Calculations on ScRhPt2 [P4/mmm] (+2% uniaxial strain along [100], other dimensions held) with HISS yield a density of states within about 0.2 eV of the Fermi level of 0.560 states/eV per atom, a mean Fermi velocity of 5.914 10⁵ m/s, an energy relative to the unstrained cell of 6.167 meV/atom and a uniaxial stress, positive in tension of 6.388 GPa. Calculations on SrAu2P [I-4m2] with SCAN+rVV10 yield a density of states within about 0.2 eV of the Fermi level of 0.450 states/eV per atom and a mean Fermi velocity of 4.165 10⁵ m/s. Calculations on BaAu2Cu3 [P6/mmm] with WC yield a density of states within about 0.2 eV of the Fermi level of 0.401 states/eV per atom. With HSE06, we obtain for Ti3Mo4 [R-3m] a density of states within about 0.2 eV of the Fermi level of 0.904 states/eV per atom. With PBEsol, we obtain for MoRu3 [P63/mmc] (in the MoCo3 lattice) a density of states within about 0.2 eV of the Fermi level of 0.721 states/eV per atom. Calculations on MgMn4Sn [F-43m] with r2SCAN yield a density of states within about 0.2 eV of the Fermi level of 1.169 states/eV per atom. Calculations on Fe3Ge [Pm-3m] ((001) biaxial strain, ε = -0.8%) with LDA+SOC yield a density of states within about 0.2 eV of the Fermi level of 0.945 states/eV per atom, a largest spin moment on one atom of 2.112 μB and a largest orbital moment on one atom, in size of 0.071 μB. Experimentally, unstrained Fe3Ge (Pm-3m) has an ordered moment of 2.2 μB (for Fe, by magnetisation measurements). Calculations on TiCr5 [C2/m] ((010) biaxial strain, ε = -2.4%) with HSEsol yield a density of states within about 0.2 eV of the Fermi level of 0.456 states/eV per atom, an energy relative to the unstrained cell of 15.60 meV/atom and a mean in-plane stress, positive in tension of -9.258 GPa. With LDA, we obtain for Zr4Zn3In [P4/mmm] (in the Zr4Au3In lattice) a density of states within about 0.2 eV of the Fermi level of 0.883 states/eV per atom. With r²SCAN+SOC, we obtain for Ta8Al [I4/mmm] ((001) biaxial strain, ε = -1%) a density of states within about 0.2 eV of the Fermi level of 0.956 states/eV per atom, an energy relative to the unstrained cell of 2.209 meV/atom and a mean in-plane stress, positive in tension of -2.131 GPa. With PBEsol, we obtain for SnGe5C2 [R3m] ((0001) biaxial strain, ε = -0.75%) a density of states within about 0.2 eV of the Fermi level of 0.120 states/eV per atom, an energy relative to the unstrained cell of 1.163 meV/atom and a mean in-plane stress, positive in tension of -1.350 GPa. Calculations on BaMgZnGa2 [I-4m2] (uniaxial strain ∥ [110]: +2%) with r2SCAN yield a density of states within about 0.2 eV of the Fermi level of 0.419 states/eV per atom, an energy relative to the unstrained cell of 2.039 meV/atom and a uniaxial stress, positive in tension of 1.322 GPa. Calculations on SrPdSn3 [I4mm] with r2SCAN yield a density of states within about 0.2 eV of the Fermi level of 0.324 states/eV per atom, a Drude plasma energy (mean over directions) of 4.550 eV, a Drude plasma energy (in the basal plane) of 4.874 eV, a Drude plasma energy (along c) of 3.819 eV, a resistivity times mean free path, ρλ (mean over directions) of 19.95 10⁻¹⁶ Ω m² and a resistivity times mean free path, ρλ (in the basal plane) of 17.91 10⁻¹⁶ Ω m². Calculations on BSi2Sb [I-42d] with PBEsol yield a density of states within about 0.2 eV of the Fermi level of 0.092 states/eV per atom, a shear modulus (Hill average) of 64.13 GPa, a Young's modulus (Hill average) of 157.6 GPa, an elastic constant C11 of 168.3 GPa, an elastic constant C12 of 59.41 GPa and an elastic constant C13 of 66.20 GPa. With LDA, we obtain for γ′-Ni3Al [Pm-3m] a density of states within about 0.2 eV of the Fermi level of 1.075 states/eV per atom, a mean Fermi velocity of 2.214 10⁵ m/s, a spin polarisation near the Fermi level of -15.22 % and a largest spin moment on one atom of 0.119 μB. When Ni3Al (Pm-3m) is measured, the ordered moment is 0.075 μB (cubic Cu3Au type (L1_2), for Ni, magnetisation). Calculations on Cu8Ga [I4/mmm] with PBEsol yield a density of states within about 0.2 eV of the Fermi level of 0.308 states/eV per atom, a shear modulus (Hill average) of 53.95 GPa, a Young's modulus (Hill average) of 145.6 GPa, an elastic constant C11 of 261.3 GPa, an elastic constant C12 of 78.39 GPa and an elastic constant C13 of 143.4 GPa. With LDA, we obtain for BaY2Si6 [R-3m] (remark: doubtful) a density of states within about 0.2 eV of the Fermi level of 0.521 states/eV per atom. Calculations on LaCuP [I41md] (in the LaRhP lattice) with r2SCAN yield a density of states within about 0.2 eV of the Fermi level of 0.630 states/eV per atom, a Drude plasma energy (mean over directions) of 2.813 eV, a Drude plasma energy (in the basal plane) of 2.970 eV, a Drude plasma energy (along c) of 2.469 eV, a resistivity times mean free path, ρλ (mean over directions) of 20.53 10⁻¹⁶ Ω m² and a resistivity times mean free path, ρλ (in the basal plane) of 18.82 10⁻¹⁶ Ω m². With WC, we obtain for ZrIr2Zn [P4/mmm] a density of states within about 0.2 eV of the Fermi level of 0.226 states/eV per atom and a mean Fermi velocity of 5.677 10⁵ m/s. With r2SCAN, we obtain for CaScZn4 [Pmmm] ((001) biaxial strain, ε = +2%) a density of states within about 0.2 eV of the Fermi level of 0.550 states/eV per atom, an energy relative to the unstrained cell of 6.054 meV/atom and a mean in-plane stress, positive in tension of 2.454 GPa. With rVV10, we obtain for Cu2SnGeO6 [Pmm2] (remark: not the ground state) a density of states within about 0.2 eV of the Fermi level of 0.189 states/eV per atom, a spin polarisation near the Fermi level of -20.26 % and a largest spin moment on one atom of 0.597 μB. With LDA, we obtain for VO2(R) a density of states within about 0.2 eV of the Fermi level of 0.692 states/eV per atom, a spin polarisation near the Fermi level of 38.92 % and a largest spin moment on one atom of 0.712 μB. Calculations on TiMoS4 [R3m] (on the lattice of ZrMoS4) with r²SCAN+D3(BJ) yield a density of states within about 0.2 eV of the Fermi level of 0.411 states/eV per atom. Calculations on Mg3Ir2RuIn3 [P-62m] with LDA yield a density of states within about 0.2 eV of the Fermi level of 0.682 states/eV per atom. Calculations on TiSTe [P-6m2] (3 GPa) with LDA yield a density of states within about 0.2 eV of the Fermi level of 0.878 states/eV per atom, a largest spin moment on one atom of 0.000 μB and a spin polarisation near the Fermi level of 5.75 %. With vdW-DF2, we obtain for CuGe2Bi3 [Imm2] a density of states within about 0.2 eV of the Fermi level of 0.306 states/eV per atom. Calculations on AgIr7 [P4/mmm] with LDA yield a density of states within about 0.2 eV of the Fermi level of 0.870 states/eV per atom. With MGGAC, we obtain for Ti3MnFe2 [P4/mmm] (at 4 GPa) a density of states within about 0.2 eV of the Fermi level of 0.425 states/eV per atom, a spin polarisation near the Fermi level of -55.29 % and a largest spin moment on one atom of 1.152 μB. Calculations on inverse Heusler Fe2CoSi ((001) biaxial strain, ε = +1.5%) with HSE06 (remark: doubtful: the run may have ended in a false, metastable or unconverged electronic or spin state) yield a density of states within about 0.2 eV of the Fermi level of 0.505 states/eV per atom, a spin polarisation near the Fermi level of -51.35 %, a largest spin moment on one atom of 3.053 μB, an energy relative to the unstrained cell of -8.935 meV/atom and a mean in-plane stress, positive in tension of 0.581 GPa. Calculations on LuZr3N4 [Cmmm] with PBEsol yield a density of states within about 0.2 eV of the Fermi level of 0.268 states/eV per atom, a shear modulus (Hill average) of 166.3 GPa, a Young's modulus (Hill average) of 408.4 GPa, a Poisson's ratio (Hill average) of 0.228, a longitudinal speed of sound in a polycrystal of 7.356 km/s and a transverse speed of sound in a polycrystal of 4.367 km/s. With r²SCAN+rVV10, we obtain for HfTiSn2 [P4/mmm] a density of states within about 0.2 eV of the Fermi level of 0.499 states/eV per atom and a mean Fermi velocity of 4.801 10⁵ m/s. Calculations on V3In [Pm-3n] with vdW-DF-C09 yield a density of states within about 0.2 eV of the Fermi level of 1.936 states/eV per atom.